Q: What does r2SCAN give for Pr2 S5 Sn1 [Pbam, No. 55] (remark: without LO-TO splitting)?
A: The ω_max(Γ) is 334 cm-1.

Q: What does r2SCAN+rVV10 give for P4 Si2 Sr3 [C2/c, No. 15] (remark: without LO-TO splitting)?
A: The ω_max(Γ) is 502 cm-1.

Q: What does r2SCAN give for B2 Co2 Tb1 [I4/mmm, No. 139] (remark: without LO-TO splitting)?
A: The ω_max(Γ) is 608 cm-1.

Q: What does r2SCAN give for Ga6 Tb1 [P4/nbm, No. 125] (remark: has imaginary modes; without LO-TO splitting)?
A: The ω_max(Γ) is 266 cm-1.

Q: What does r2SCAN give for Li2SiF6 [P321] (remark: without LO-TO splitting)?
A: The ω_max(Γ) is 802 cm-1.

Task: estimate the r2SCAN result for C1 O5 Sr3 [I4/mcm, No. 140] (remark: has imaginary modes; without LO-TO splitting).
Answer: ω_max(Γ) 992 cm-1

Q: What does r2SCAN+U give for Ba1 Co3 O6 [C2/m, No. 12] (remark: without LO-TO splitting)?
A: The ω_max(Γ) is 619 cm-1.

Task: estimate the r2SCAN result for Cu2 Ge1 S2 Te2 Zn1 [Fmm2, No. 42] (remark: without LO-TO splitting).
Answer: ω_max(Γ) 303 cm-1

Q: What does r2SCAN give for Ba1 O6 Pd1 Ru1 [P312, No. 149] (remark: has imaginary modes; without LO-TO splitting)?
A: The ω_max(Γ) is 677 cm-1.

Task: estimate the r2SCAN+U result for Co1 O6 Sb1 Sr2 [C2/m, No. 12] (remark: without LO-TO splitting).
Answer: ω_max(Γ) 761 cm-1

Task: estimate the r2SCAN+U result for CaMn(SO4)2 [C2/m] (remark: has imaginary modes; without LO-TO splitting).
Answer: ω_max(Γ) 1243 cm-1

Q: What does r2SCAN give for HgAu2F8 [P4/mcc] (remark: without LO-TO splitting)?
A: The ω_max(Γ) is 632 cm-1.

Q: What does r2SCAN+rVV10 give for Ag2 Cd1 Se4 Sn1 [I-42m, No. 121] (remark: has imaginary modes; without LO-TO splitting)?
A: The ω_max(Γ) is 231 cm-1.

Q: What does r2SCAN+rVV10 give for NaAgPbBr4 [Imma] (remark: without LO-TO splitting)?
A: The ω_max(Γ) is 190 cm-1.

Q: What does r2SCAN give for Bi2Te2O5(TeO3)2 [P21/c] (remark: without LO-TO splitting)?
A: The ω_max(Γ) is 770 cm-1.

Q: What does r2SCAN+U give for Ni1 O6 Sb1 Sn1 [C2/c, No. 15] (remark: without LO-TO splitting)?
A: The ω_max(Γ) is 693 cm-1.

Q: What does r2SCAN give for BiGaO2S [P4mm] (remark: without LO-TO splitting)?
A: The ω_max(Γ) is 519 cm-1.

Q: What does r2SCAN give for SrMg2P2 [P-3m1] (remark: without LO-TO splitting)?
A: The ω_max(Γ) is 312 cm-1.

As measured, Eu2O3 (Ia-3) has a highest zone-centre phonon of 559 cm⁻¹ (powder, Raman).
Task: estimate the r2SCAN result for A-type europia [P-3m1, No. 164] (remark: without LO-TO splitting).
Answer: ω_max(Γ) 431 cm-1

Task: estimate the r2SCAN+U result for Cr1 O9 Sb2 Sr3 [P-3m1, No. 164] (remark: has imaginary modes; without LO-TO splitting).
Answer: ω_max(Γ) 689 cm-1

Task: estimate the r2SCAN result for Ca1 F8 Sr1 Zn2 [I-4, No. 82] (remark: without LO-TO splitting).
Answer: ω_max(Γ) 479 cm-1

Task: estimate the r2SCAN result for Ba1 Mo1 N3 [C2/m, No. 12] (remark: without LO-TO splitting).
Answer: ω_max(Γ) 1231 cm-1

Q: What does r2SCAN give for rock-salt YP [Fm-3m] (remark: without LO-TO splitting)?
A: The ω_max(Γ) is 237 cm-1.

Q: What does r2SCAN+U give for Al1 Co2 O4 [Imma, No. 74] (remark: without LO-TO splitting)?
A: The ω_max(Γ) is 748 cm-1.

Q: What does r2SCAN give for Ga1 Ni1 S2 [I2_12_12_1, No. 24] (remark: without LO-TO splitting)?
A: The ω_max(Γ) is 370 cm-1.

Q: What does r2SCAN+U give for Ba2 O13 Ti6 [C2/m, No. 12] (remark: without LO-TO splitting)?
A: The ω_max(Γ) is 838 cm-1.

Q: What does r2SCAN give for GaTaO4 (gallium tantalate) [Pna2_1, No. 33] (remark: without LO-TO splitting)?
A: The ω_max(Γ) is 850 cm-1.

Q: What does r2SCAN+U give for Cr3 La2 Mo1 O12 Sr2 [C2/m, No. 12] (remark: without LO-TO splitting)?
A: The ω_max(Γ) is 806 cm-1.

Task: estimate the r2SCAN result for As4 Sc5 Te1 [Immm, No. 71] (remark: without LO-TO splitting).
Answer: ω_max(Γ) 283 cm-1

Q: What does r2SCAN+rVV10 give for Ba1 Pd1 Se2 [Cmcm, No. 63] (remark: without LO-TO splitting)?
A: The ω_max(Γ) is 262 cm-1.

Task: estimate the r2SCAN result for Ge1 O8 Sn3 [Immm, No. 71] (remark: without LO-TO splitting).
Answer: ω_max(Γ) 801 cm-1

Q: What does r2SCAN give for SrRhF5 [C2/c] (remark: has imaginary modes; without LO-TO splitting)?
A: The ω_max(Γ) is 588 cm-1.